Computed values

compound  space group  system  theory  result  experiment
rhombohedral Ta3TiO6  #148  Cl atom occupying an O lattice site (4-fold site), sublattice concentration 1/24  DFT (r2SCAN)  lattice constant a 7.968 Å; lattice constant c 14.56 Å; mean distance from the doped site to its 4 nearest neighbours 2.620 Å; change in volume per atom 2.103 %  -
tetragonal ZnCdSi2P4  #82  Hg atom occupying a Cd lattice site, sublattice concentration 1/5  DFT (r2SCAN)  lattice constant a 5.522 Å; lattice constant c 10.52 Å; mean distance from the doped site to its 4 nearest neighbours 2.523 Å; change in volume per atom -0.058 %  -
monoclinic Cd3Pb4SeTe6  #12  Sn atom occupying a Pb lattice site (next to 2 Se and 4 Te), doped with 8.33% tin  DFT-PBEsol  lattice constant a 14.48 Å; lattice constant b 4.394 Å; lattice constant c 13.15 Å; mean distance from the doped site to its 6 nearest neighbours 3.096 Å; change in volume per atom -0.133 %  -
trigonal ScY2N3  #164  -  hybrid DFT (HSE06)  lattice constant a 3.364 Å; lattice constant c 8.235 Å  -
Pd6SnSb2  P-62m  -  DFT (r2SCAN)  lattice constant a 7.471 Å; lattice constant c 3.198 Å  -
orthorhombic AuLaSTe  #57  Br atom occupying a S lattice site, sublattice concentration 1/8  DFT (r2SCAN)  lattice constant a 6.554 Å; lattice constant b 7.810 Å; lattice constant c 8.117 Å; mean distance from the doped site to its nearest neighbour 3.167 Å; change in volume per atom 1.125 %  -
tetragonal In2Sc2La2O  #139  -  DFT (r2SCAN)  lattice constant a 4.549 Å; lattice constant c 16.84 Å  -
orthorhombic Al3Ni5  #65  -  DFT (r2SCAN)  lattice constant a 6.551 Å; lattice constant b 7.415 Å; lattice constant c 3.731 Å; density 6.861 g/cm³; mean distance to the nearest neighbour 2.428 Å; mean distance from Al to its 12 nearest neighbours 2.540 Å  density = 6.7 g/cm³
tetragonal Cu2AgPS4  #121  -  DFT (r2SCAN)  lattice constant a 5.505 Å; lattice constant c 9.726 Å  -
L12 Fe3Pt  Pm-3m  -  DFT-PBEsol  lattice constant a 3.673 Å  a = 3.87 Å (diffraction)
K2BaCd2Te4  P-1  Cu substituting for Cd, 1 in 6  DFT (r2SCAN)  lattice constant a 4.590 Å; lattice constant b 9.067 Å; lattice constant c 9.391 Å; change in volume per atom -1.856 %  -
K2ZnBr4  P21/m  Cu substituting for Zn, 25% Cu  hybrid DFT (HSE06)  lattice constant a 7.478 Å; lattice constant b 7.507 Å; lattice constant c 9.167 Å; mean distance from the doped site to its 4 nearest neighbours 2.401 Å; change in volume per atom -0.813 %  -